Simulation summary

[r2SCAN+U] CrSbO4 in P21/c: V/N = 11 Å^3/atom
[PBE] beta-Fe2O(PO4) in I41/amd: V/N = 11 Å^3/atom [experiment: volume 11.13 Å³/atom (17 K, diffraction)]